Within AMSET (on r2SCAN's bands), ZnGaAsS in R3m is found to have an electron mobility (μ$_e$) of the cell's absorber of 824.5 cm²/(V s) and a hole mobility μ$_p$ in the solar cell of 227.1 cm²/(V s). Within r2SCAN+U, BaCr$_2$O$_4$ in Pmmn, No. 59 is found to have a net magnetic moment μ of 0.00 Bohr magnetons per atom. Within r2SCAN+rVV10, ScTeS in Cmcm is found to have a formation energy per atom of -1.54 eV/atom. Within DFT-r2SCAN, the Ti$_6$C$_3$O$_2$(10$\bar{1}$) surface in C2/m, No. 12 is found to have a work function of 3.17 eV. silver thiophosphate in I$\bar{4}$2m, No. 121 was studied in DFT-r2SCAN, where its net magnetic moment μ equals 0.00 Bohr magnetons per atom. CuInSiTe$_4$ in I$\bar{4}$, No. 82 was studied in r2SCAN+rVV10, where its crystal density equals 5.67 g/cm3, its signed distance to the hull of all other phases (positive above) equals 18 meV/atom and its E$_{coh}$ equals 3.31 eV/atom. Within DFT-r2SCAN, Ta$_5$Mo$_6$Fe in Immm, No. 71 is found to have a crystal density of 13.10 g/cm3, a signed distance to the hull of all other phases (positive above) of 102 meV/atom, an E$_{coh}$ of 6.60 eV/atom and a total density of states (TDOS) at E$_F$ of 0.60 per eV per atom. Sr$_5$Bi$_2$O$_2$ in P4/mmm, No. 123 was studied in r2SCAN+rVV10, where its theoretical band gap E$_g$ equals 0.96 eV. layered perovskite distrontium ruthenate was studied in PBEsol+DMFT at 600 K, where its magnetic-ion share of the DMFT DOS at the gap edge where that share is smaller (0 if gapless or if a wide band sets the gap) equals 0.00 %. BaPd$_3$P$_2$ in C2/m, No. 12 was studied in r2SCANh, where its crystal density equals 7.82 g/cm3 and its signed distance to the hull of all other phases (positive above) equals 61 meV/atom. Within DFT-r2SCAN, the FeCo$_2$(102) surface in P4/mmm, No. 123 is found to have a work function of 4.47 eV. Within DFT-r2SCAN, rock-salt ThC in Fm-3m is found to have a compression modulus of 139 GPa. When it is measured, the bulk modulus is 147 GPa (for a composition of about ThC₀.₉₅, at 300 K, by x-ray diffraction under pressure, on a powder). V$_4$O$_5$(PO$_4$)$_2$ in P1, No. 1 was studied in r2SCAN+U, where its volume per atom equals 10.6 Å3/atom. Within DFT-r2SCAN, Li$_2$NiGe$_2$ in P4/mbm, No. 127 is found to have a crystal density of 4.74 g/cm3, a signed distance to the hull of all other phases (positive above) of 77 meV/atom, an E$_{coh}$ of 3.38 eV/atom and a total density of states (TDOS) at E$_F$ of 0.48 per eV per atom. LuTaC$_2$ in R$\bar{3}$m, No. 166 was studied in DFT-r2SCAN, where its formation energy per atom equals -0.75 eV/atom. Within DFT-r2SCAN, Fe$_3$Ir$_{13}$ in Im$\bar{3}$m, No. 229 is found to have a modulus of rigidity of 185 GPa and an elastic modulus of 465 GPa.